Simulation summary

formula	symmetry	system	method	remark	volume [Å³/atom]	measured
Hf2ZrO6	I4/mmm	at p = 8 GPa	DFT-PBEsol	-	10	-
gamma-HMnO2	P2_1/c	-	DFT-PBEsol	not the ground state	8	volume 8.45 Å³/atom (diffraction)
CsKHfF6	P3m1	-	WC	-	17	-
Ga5AlN5P	Cm	uniaxial [010] strain of +1%	DFT-PBE	-	13	-
wurtzite InAs	-	-	DFT-r2SCAN	-	28	InAs (F-43m): volume 27.79 Å³/atom (diffraction)
BiTlSe2	R-3m	-	PET-OMat-S (machine-learned potential)	-	31	-
TiMoCo4	F-43m	uniaxial [111] strain of +0.5%	MACE-MPA-0 (machine-learned potential)	-	12	-
wurtzite CdSe	P6_3mc	-	WC	-	28	volume 28.05 Å³/atom (diffraction)
YAuOS	P3m1	-	DFT-PBEsol	-	22	-
NbWS2Se2	Cm	-	PBE+D3(BJ)	-	19	-
ZrSSe	C2/m	uniaxial [010] strain of +0.75%	PET-OMat-S+D3(BJ) (machine-learned potential)	-	23	-
ZrTi6N7	C2/m	-0.8% biaxial strain parallel to (001)	DFT-r2SCAN	-	10	-
YTaCu2Si4	P4mm	+1.6% biaxial strain parallel to (110)	DFT-PBEsol	-	16	-
ordered Sn0.25Si0.75C	P-43m	uniaxial [111] strain of +0.8%	DFT (LDA)	-	11	-
Mo2N	I41/amd	+2% biaxial strain in the (001) plane	DFT-PBEsol	-	12	unstrained Mo2N (I41/amd): volume 11.76 Å³/atom (diffraction)
YNi2P2C	I4/mmm	-	PET-OMat-S (machine-learned potential)	-	13	-
Ga2Al2N2AsP	P2	+0.5% biaxial strain parallel to (001)	DFT-r2SCAN	-	16	-
ScNbO4	Pmn2_1	uniaxial [001] strain of -1%	DFT-PBEsol	-	11	-
Ir3Pb2Se2	R-3m	-	DFT-PBE	-	21	-
ScMn6Sn6	P6/mmm	(0001)-layered antiferromagnetic order	DFT-PBEsol	-	17	-
rhombohedral MnBi2Se4	-	-	optB88-vdW	-	27	-
CaGa4O7	C2/c	-2% biaxial strain parallel to (001)	PET-OMAD-S+D3(BJ) (machine-learned potential)	-	13	unstrained CaGa4O7 (C2/c): volume 13.36 Å³/atom (diffraction)
CsNiCl3	P63/mmc	-	MACE-MPA-0+D3(BJ) (machine-learned potential)	-	27	volume 25.93 Å³/atom (100 K, diffraction)
L12 Ni3Ge	-	-	DFT (LDA)	-	11	-
wurtzite GaBi	-	-	DFT-r2SCAN	-	32	-
Ga2Al2SbAs3	R3m	+1.5% biaxial strain parallel to (11-20)	PET-OMat-S (machine-learned potential)	-	26	-
B2AsSb	R3m	-	DFT-PBE	-	16	-
WMoS2Se2	P3m1	-	PET-OMat-S+D3(BJ) (machine-learned potential)	-	19	-
Pt2Ni2SiGe3	Pm	+3% biaxial strain in the (001) plane	PET-OMat-S (machine-learned potential)	-	15	-
Zr5C2N3	R-3m	+1.5% biaxial strain parallel to (0001)	DFT-r2SCAN	-	13	-
Cs2PdCl4	P4/mmm	-	PET-MAD-S 1.6 (machine-learned potential)	-	37	volume 36.76 Å³/atom (diffraction)
LuPtNiSi2	I4mm	-	MACE-MPA-0 (machine-learned potential)	-	16	-